Calculated properties

LDA+SOC predicts that AuAt (#216) (remark: without LO-TO splitting) has an ω_max(Γ) of 81 cm-1.
r²SCAN predicts that YCoC (P42/mmc) has a cell parameter a of 3.628 Å, a unit-cell edge length c of 6.922 Å, a mass density of 5.828 g cm⁻³, an average nearest-neighbor distance of 2.045 Å and a mean Y–neighbor distance (4 nearest neighbors) of 2.507 Å. Measurements on YCoC (P42/mmc) find a = 3.65 Å (X-ray powder diffraction).
rSCAN predicts that MgCd7S8 (#156) (remark: doubtful: it includes the strain energy of another functional's geometry) has a formation enthalpy of -0.90 eV per atom.
HSE gives V2Ru3In (#123) a formation enthalpy of -0.42 eV per atom.
HSE gives Cs2PdTe2 (#71) a mean atomic volume of 39.1 Å³ per atom.
GGA-PBEsol gives Ba3Hf2TiO9 (#164) (remark: without LO-TO splitting) an ω_max(Γ) of 792 cm-1.
PET-MAD-S 1.6+D3(BJ) (machine-learned potential) predicts that Ba2Ag5BiSe3S3 (#8) has a G_VRH of 20.24 GPa, a polycrystalline Young's modulus (Hill) of 53.73 GPa, a frequency of the highest optical mode at Γ in the computed cell of 291.6 cm-1, a ΔE_mix vs. C2/m Ba2Ag5BiS6 and C2/m Ba2Ag5BiSe6 of 7.089 meV per atom, an isotropic Poisson ratio (VRH) of 0.328 and a longitudinal sound velocity vl (polycrystalline) of 3.464 km/s.
r²SCAN predicts that MgY2GeO6 (#148) has a min. optical phonon freq. at Γ (imag. as negative) of 64.91 cm-1.